Computed values

According to optB88-vdW, CrVPt2Cd2 (space group Cm, #8) (remark: doubtful: it includes the strain energy of another functional's geometry) has an E_form of 0.1 eV per atom.

At the DFT (PBE) level, TaNb2V2N5 (space group R3m) shows an atomic volume of 10 A^3/atom.

At the r2SCAN meta-GGA level, NiSn8Sb (space group C222, #21) (remark: doubtful) shows a DOS within ~0.2 eV of EF of 0.498 states/eV per atom.

According to PET-OMat-S (machine-learned potential), CaCoCl5 (space group C2/c) has a softest optical mode frequency at q = 0 (negative if unstable) of -42.93 cm⁻¹.

At the DFT (PBEsol) level, PbRuO3 (space group Pm-3m) (on the lattice of BaRuO3) shows a DOS within ~0.2 eV of EF of 0.588 states/eV per atom, a near-EF spin polarization of -3.61 % and a largest atomic spin magnetic moment of 0.785 μB.

At the AM05 level, SrZrO3 (space group P63/mmc, #194) shows a reciprocal of the direction-averaged inverse hole effective mass of 1.624 m_0.

At the PBE+SOC level, a sheet of AsSbSTe2 (remark: doubtful) shows a VBM depth below vacuum of 5.6 eV.

At the DFT (PBEsol) level, Ca2Y2CAs2 (space group P-6m2) (+3% shear strain between [0001] and [1-100]) shows an average distance from each atom to its closest neighbor of 2.644 angstrom, a shortest Ca nearest-neighbour distance of 2.529 angstrom and a maximum distance from Ca to its first-shell neighbors of 2.530 angstrom.

According to r2SCAN meta-GGA, Ti2TaPd3Ge3 (space group Amm2, #38) (remark: doubtful: it includes the strain energy of another functional's geometry) has an E_form of -0.6 eV per atom.

According to DFT (PBEsol), hcp Fe ((0001) biaxial strain, ε = +1%) has a softest optical mode frequency at q = 0 (negative if unstable) of 244.3 cm⁻¹.

According to DFT (PBEsol), Ni2Cu (space group I4/mmm, #139) has a net magnetization of 0.3 μ_B/atom.

According to revPBE, B1 PbS (+2.25% (001) biaxial strain, out-of-plane dimension fixed) has a computed min. direct gap of 0.681 eV. In experiments on unstrained PbS (rocksalt, Fm-3m), the smallest direct gap is 0.41 eV (300 K, direct).

According to r2SCAN meta-GGA, Pt6Si5 (space group P21/m, #11) (-3% strain along the [010] axis, no transverse cell relaxation) has a computed band-gap energy of 0.0 eV.

At the DFT (PBE) level, Hf3VO8 (space group Amm2, #38) shows an atomic volume of 11 A^3/atom.

According to DFT (PBE), YSc2In2N5 (space group R3m) (-3% biaxial strain in the (0001) plane) has a computed band-gap energy of 0.9 eV.

At the DFT (PBEsol) level, Sc2SnSiO7 (space group Cm, #8) shows an atomic volume of 13 A^3/atom.

According to WC, InAuO (space group P4222, #93) (remark: doubtful: it includes the strain energy of another functional's geometry) has an E_form of -0.2 eV per atom.

At the GFN1-xTB (tight binding) level, In3PAs2 (space group I-4m2, #119) (+3% (001) biaxial strain, out-of-plane dimension fixed) (remark: without LO-TO splitting) shows a highest Γ-point phonon frequency of 301 cm⁻¹.

According to PET-OMat-S (machine-learned potential), Mn6FePd (space group Pm-3) (remark: not the ground state) has an atomic volume of 12 A^3/atom.

At the DFT-LDA level, paraguanajuatite (Bi2Se3) shows an atomic volume of 27 A^3/atom. As measured, it has a volume of 28.38 Å³/atom (diffraction).

According to vdW-DF2, NbMoNi6 (space group P-6m2, #187) has a DOS within ~0.2 eV of EF of 0.714 states/eV per atom.

At the DFT (PBE) level, wurtzite AlSb (space group P63mc) (remark: without LO-TO splitting) shows a highest Γ-point phonon frequency of 311 cm⁻¹. As measured, AlSb (F-43m) has a highest zone-centre phonon of 319 cm⁻¹ (infrared reststrahlen reflectivity).

According to TPSS, PbSnO3 (space group Amm2) (remark: doubtful: it includes the strain energy of another functional's geometry) has an E_form of -1.5 eV per atom.

At the DFT (PBE) level, ordered LiTa0.5Nb0.5O3 (space group R3, #146) (+3% shear deformation between [1-100] and [11-20]) shows a reciprocal of the direction-averaged inverse hole effective mass of 1.924 m_0.

At the MACE-MPA-0 (machine-learned potential) level, ScCu2InO4 (space group P-3m1) shows a bulk modulus B of 123 GPa.

At the HSE06 hybrid DFT level, W2MoSi6 (space group C222, #21) ((001) biaxial strain, ε = +2%) shows a computed band-gap energy of 0.3 eV.

At the MACE-MPA-0+D3(BJ) (machine-learned potential) level, cotunnite HfO2 ((010) biaxial strain, ε = -2%) shows an atomic volume of 10 A^3/atom. Experiment gives unstrained HfO2 (P21/c) a volume of 11.53 Å³/atom (diffraction).

At the PET-OMAD-S (machine-learned potential) level, TiB12C2 (space group R-3m) shows an E_form of -0.1 eV per atom.

At the DFT (PBE) level, a sheet of Mo2SeS3 (+2.4% uniaxial strain along a shortest lattice vector, other dimensions held) (remark: doubtful) shows a VBM depth below vacuum of 5.5 eV.

At the PBEsol+D3 level, AlN (space group P63/mmc, #194) shows a me* of 0.44 m_0.

According to DFT (PBEsol), NbMo2CN2 (space group P-6m2) (-0.5% biaxial strain in the (11-20) plane) has a lattice strain Δd/d0 of the (11-20) planes of 0.284 %.

According to DFT (PBE), Bi2RuFeO6 (space group R3, #146) has a net magnetization of 0.4 μ_B/atom.